{"formula": "MgCo2Sn", "sg": "P4/mmm", "xc": "PBEsol", "lattice parameter a [Å]": 4.171, "unit-cell parameter c [Å]": 3.155, "mass density [g/cm^3]": 7.892, "nearest-neighbor distance averaged over all atoms [Å]": 2.615}
{"formula": "Sc3Co2Al4", "sg": "P-6", "case": "no spin", "xc": "r2SCAN", "lattice parameter a [Å]": 7.292, "unit-cell parameter c [Å]": 3.195, "mass density [g/cm^3]": 4.071, "nearest-neighbor distance averaged over all atoms [Å]": 2.540}
{"formula": "trigonal Mo2 Pt3", "sg": "P3m1", "case": "at 12 GPa", "xc": "PBEsol", "lattice parameter a [Å]": 2.737, "unit-cell parameter c [Å]": 22.39, "mass density [g/cm^3]": 17.77, "nearest-neighbor distance averaged over all atoms [Å]": 2.680, "Pt-site bond length averaged over the 12 nearest neighbours [Å]": 2.743}
{"formula": "rhombohedral Al3 Co3 Cu1", "sg": "R3m", "xc": "PBEsol", "remark": "doubtful", "lattice parameter a [Å]": 2.654, "unit-cell parameter c [Å]": 42.29, "mass density [g/cm^3]": 6.205, "nearest-neighbor distance averaged over all atoms [Å]": 2.453, "shortest bond length from Co to its first coordination sphere [Å]": 2.392, "first-shell Co bond distance (max.) [Å]": 2.654}
{"formula": "orthorhombic S2 Sc2 Se1", "sg": "Immm", "xc": "r2SCAN", "lattice parameter a [Å]": 3.767, "b [Å]": 5.120, "unit-cell parameter c [Å]": 11.87, "mass density [g/cm^3]": 3.381, "nearest-neighbor distance averaged over all atoms [Å]": 2.594}
{"formula": "Nb2Co3Zn2", "sg": "R-3m", "case": "spins ferromagnetic", "xc": "PBEsol", "lattice parameter a [Å]": 4.179, "unit-cell parameter c [Å]": 18.97, "mass density [g/cm^3]": 8.563, "nearest-neighbor distance averaged over all atoms [Å]": 2.434}
{"formula": "tetragonal Bi2 Mn1 Sr1", "sg": "I4̄m2", "case": "at 6 GPa", "xc": "PBEsol", "lattice parameter a [Å]": 4.399, "unit-cell parameter c [Å]": 20.72, "mass density [g/cm^3]": 9.285, "nearest-neighbor distance averaged over all atoms [Å]": 2.960, "shortest bond length from Mn to its first coordination sphere [Å]": 2.725, "first-shell Mn bond distance (max.) [Å]": 2.725}
{"formula": "rhombohedral As4 Ga4 In1 P1", "sg": "R3m", "case": "at 2 GPa", "xc": "HSE06", "lattice parameter a [Å]": 4.003, "unit-cell parameter c [Å]": 49.27, "mass density [g/cm^3]": 5.277, "nearest-neighbor distance averaged over all atoms [Å]": 2.426, "shortest bond length from Ga to its first coordination sphere [Å]": 2.351, "first-shell Ga bond distance (max.) [Å]": 2.448}
{"formula": "ramsdellite TiO₂", "xc": "HSE06", "lattice parameter a [Å]": 9.429, "b [Å]": 2.954, "unit-cell parameter c [Å]": 4.893, "mass density [g/cm^3]": 3.893, "nearest-neighbor distance averaged over all atoms [Å]": 1.884, "shortest bond length from Ti to its first coordination sphere [Å]": 1.878, "experimental value": "a = 9.459, b = 2.958, c = 4.902 Å (diffraction, on the paper's own axes), density 3.87 g/cm³ (TiO2-R (ramsdellite))"}
{"formula": "Y4Pt4GaSn", "sg": "P4/m", "xc": "r2SCAN", "lattice parameter a [Å]": 7.684, "unit-cell parameter c [Å]": 3.648, "mass density [g/cm^3]": 10.21, "nearest-neighbor distance averaged over all atoms [Å]": 2.861}
{"formula": "trigonal Pt3 Se7 Te1 Zr1", "sg": "P3m1", "case": "at 0.5 GPa", "xc": "r2SCAN+D3(BJ)", "lattice parameter a [Å]": 3.774, "unit-cell parameter c [Å]": 21.77, "mass density [g/cm^3]": 8.390, "nearest-neighbor distance averaged over all atoms [Å]": 2.576, "shortest bond length from Se to its first coordination sphere [Å]": 2.517, "first-shell Se bond distance (max.) [Å]": 2.691}
{"formula": "Ag2AuGaF6", "sg": "C2/m", "xc": "PBEsol", "lattice parameter a [Å]": 6.977, "b [Å]": 8.516, "unit-cell parameter c [Å]": 5.022, "mass density [g/cm^3]": 7.095, "cell angle beta (conventional cell) [deg]": 110.7}
{"formula": "BaNiO3", "sg": "P63mc", "case": "+0.75% biaxial strain in the (0001) plane", "xc": "PBEsol", "lattice parameter a [Å]": 5.649, "unit-cell parameter c [Å]": 4.780, "mass density [g/cm^3]": 6.134, "nearest-neighbor distance averaged over all atoms [Å]": 2.063, "shortest bond length from Ni to its first coordination sphere [Å]": 1.870, "first-shell Ni bond distance (max.) [Å]": 1.873, "experimental value": "unstrained BaNiO3 (P63mc): a = 5.631, c = 4.808 Å (diffraction)"}
{"formula": "orthorhombic Mo3 Ni1 W2", "sg": "Pmmm", "xc": "r2SCAN", "lattice parameter a [Å]": 2.587, "b [Å]": 4.141, "unit-cell parameter c [Å]": 8.504, "mass density [g/cm^3]": 13.02, "nearest-neighbor distance averaged over all atoms [Å]": 2.587}
{"formula": "monoclinic Ni7 Rh3", "sg": "C2/m", "case": "-1% biaxial strain in the (100) plane", "xc": "PBEsol", "lattice parameter a [Å]": 13.01, "b [Å]": 3.542, "unit-cell parameter c [Å]": 5.009, "mass density [g/cm^3]": 10.56, "nearest-neighbor distance averaged over all atoms [Å]": 2.489, "shortest bond length from Rh to its first coordination sphere [Å]": 2.468}
{"formula": "monoclinic Hf2 Ir1 Si2", "sg": "C2/m", "case": "at 2 GPa", "xc": "r2SCAN", "lattice parameter a [Å]": 9.989, "b [Å]": 3.951, "unit-cell parameter c [Å]": 9.354, "mass density [g/cm^3]": 12.39, "nearest-neighbor distance averaged over all atoms [Å]": 2.507, "shortest bond length from Hf to its first coordination sphere [Å]": 2.672}
{"formula": "tetragonal B1 Nb1", "sg": "I4₁/amd", "case": "at 10 GPa", "xc": "r2SCAN", "lattice parameter a [Å]": 3.189, "unit-cell parameter c [Å]": 17.34, "mass density [g/cm^3]": 7.812, "nearest-neighbor distance averaged over all atoms [Å]": 2.136, "Nb-site bond length averaged over the 7 nearest neighbours [Å]": 2.408, "experimental value": "B1 Nb1 (δ, orthorhombic, Cmcm) at ambient pressure: density 7.57 g/cm³ (theoretical density from lattice)"}
{"formula": "rhombohedral Ge1 S6 Sn2", "sg": "R3̄", "xc": "r2SCAN+rVV10", "lattice parameter a [Å]": 6.201, "unit-cell parameter c [Å]": 17.76, "mass density [g/cm^3]": 4.231, "nearest-neighbor distance averaged over all atoms [Å]": 2.459, "shortest bond length from Ge to its first coordination sphere [Å]": 2.430, "first-shell Ge bond distance (max.) [Å]": 2.430}
{"formula": "monoclinic Al9 Mn3 Y1", "sg": "C2/m", "xc": "PBEsol", "lattice parameter a [Å]": 4.943, "b [Å]": 12.50, "unit-cell parameter c [Å]": 6.689, "mass density [g/cm^3]": 4.283, "nearest-neighbor distance averaged over all atoms [Å]": 2.548, "cell angle beta (conventional cell) [deg]": 111.3}
{"formula": "orthorhombic Ge1 Mn1 O2", "sg": "Cmc2₁", "case": "+2% biaxial strain in the (010) plane", "xc": "r2SCAN+rVV10", "lattice parameter a [Å]": 3.097, "b [Å]": 14.53, "unit-cell parameter c [Å]": 4.802, "mass density [g/cm^3]": 4.907, "nearest-neighbor distance averaged over all atoms [Å]": 1.935, "shortest bond length from Ge to its first coordination sphere [Å]": 1.903}
{"formula": "orthorhombic Ag1 C4 N3", "sg": "Ima2", "case": "+0.8% biaxial strain in the (010) plane", "xc": "r2SCAN+D3(BJ)", "lattice parameter a [Å]": 7.904, "b [Å]": 9.354, "unit-cell parameter c [Å]": 6.437, "mass density [g/cm^3]": 2.763, "nearest-neighbor distance averaged over all atoms [Å]": 1.314, "shortest bond length from Ag to its first coordination sphere [Å]": 2.119, "experimental value": "Ag1 C4 N3 (Ima2): a = 8.008, b = 10.072, c = 6.228 Å (single crystal, 250 K, single-crystal X-ray diffraction, on the paper's own axes)"}
{"formula": "rhombohedral Ag1 Ni5 Sn2", "sg": "R3m", "case": "at 2 GPa", "xc": "r2SCAN", "lattice parameter a [Å]": 4.229, "unit-cell parameter c [Å]": 20.88, "mass density [g/cm^3]": 9.841, "nearest-neighbor distance averaged over all atoms [Å]": 2.516, "Ag-site bond length averaged over the 8 nearest neighbours [Å]": 2.664}
{"formula": "rhombohedral Br2 Cl2 Cs1 Lu1", "sg": "R3m", "case": "at 1 GPa", "xc": "r2SCAN", "lattice parameter a [Å]": 5.028, "unit-cell parameter c [Å]": 26.68, "mass density [g/cm^3]": 4.594, "nearest-neighbor distance averaged over all atoms [Å]": 2.849, "shortest bond length from Lu to its first coordination sphere [Å]": 2.558, "first-shell Lu bond distance (max.) [Å]": 2.956}
{"formula": "tetragonal Fe5 Nb4 Zr1", "sg": "P4/mmm", "case": "at 6 GPa", "xc": "r2SCAN", "lattice parameter a [Å]": 3.061, "mass density [g/cm^3]": 8.536, "nearest-neighbor distance averaged over all atoms [Å]": 2.635, "Nb-site bond length averaged over the 8 nearest neighbours [Å]": 2.635}
{"formula": "trigonal Cr2 Fe1 O8 Sr1", "sg": "P3̄m1", "case": "+1% uniaxial strain along [11-20]", "xc": "r2SCAN", "lattice parameter a [Å]": 5.396, "unit-cell parameter c [Å]": 6.740, "mass density [g/cm^3]": 3.640, "nearest-neighbor distance averaged over all atoms [Å]": 1.756, "shortest bond length from O to its first coordination sphere [Å]": 1.621, "first-shell O bond distance (max.) [Å]": 1.666}
{"formula": "cubic Br6 Cs1 K1 U1", "sg": "F4̄3m", "case": "+1.5% biaxial strain in the (111) plane", "xc": "PBEsol", "lattice parameter a [Å]": 10.96, "mass density [g/cm^3]": 4.496, "nearest-neighbor distance averaged over all atoms [Å]": 2.988, "shortest bond length from K to its first coordination sphere [Å]": 3.826, "first-shell K bond distance (max.) [Å]": 3.905, "lattice strain Δd/d_0 of the (111) planes [%]": -1.017}
{"formula": "orthorhombic Ag1 Ir2 Ru4", "sg": "Imm2", "xc": "r2SCAN", "lattice parameter a [Å]": 2.711, "b [Å]": 3.811, "unit-cell parameter c [Å]": 19.32, "mass density [g/cm^3]": 14.91, "nearest-neighbor distance averaged over all atoms [Å]": 2.654, "shortest bond length from Ag to its first coordination sphere [Å]": 2.711}
{"formula": "tetragonal Bi1 In2 P1", "sg": "I4̄2d", "xc": "r2SCAN", "lattice parameter a [Å]": 6.341, "unit-cell parameter c [Å]": 12.50, "mass density [g/cm^3]": 6.207, "nearest-neighbor distance averaged over all atoms [Å]": 2.663}
{"formula": "hexagonal Ag3 Cu3 La2 Sr1", "sg": "P6̄2m", "case": "+0.8% uniaxial strain along [11-20]", "xc": "r2SCAN", "lattice parameter a [Å]": 7.836, "unit-cell parameter c [Å]": 3.921, "mass density [g/cm^3]": 6.961, "nearest-neighbor distance averaged over all atoms [Å]": 2.810, "shortest bond length from La to its first coordination sphere [Å]": 3.240, "first-shell La bond distance (max.) [Å]": 3.294}
{"formula": "rhombohedral Al2 Ba1 O6 Ti1", "sg": "R3̄", "case": "R-3 order with 67% unlike pairs", "xc": "HSE06", "lattice parameter a [Å]": 4.971, "unit-cell parameter c [Å]": 18.75, "mass density [g/cm^3]": 4.160, "nearest-neighbor distance averaged over all atoms [Å]": 1.965}
{"formula": "tetragonal Co1 In1 Mn2 N1", "sg": "P4/mmm", "case": "-1% biaxial strain in the (001) plane", "xc": "PBEsol", "lattice parameter a [Å]": 3.745, "unit-cell parameter c [Å]": 3.952, "mass density [g/cm^3]": 8.915, "nearest-neighbor distance averaged over all atoms [Å]": 2.049, "shortest bond length from Mn to its first coordination sphere [Å]": 1.873, "first-shell Mn bond distance (max.) [Å]": 1.873}
{"formula": "β-GaSe", "sg": "P6₃/mmc", "case": "+0.5% uniaxial strain along [0001]", "xc": "HSE06+D3", "lattice parameter a [Å]": 3.763, "unit-cell parameter c [Å]": 16.47, "mass density [g/cm^3]": 4.892, "nearest-neighbor distance averaged over all atoms [Å]": 2.454, "shortest bond length from Ga to its first coordination sphere [Å]": 2.450, "first-shell Ga bond distance (max.) [Å]": 2.459, "experimental value": "unstrained GaSe (hexagonal, P63/mmc): a = 3.755, c = 15.94 Å, density 5.03 g/cm³"}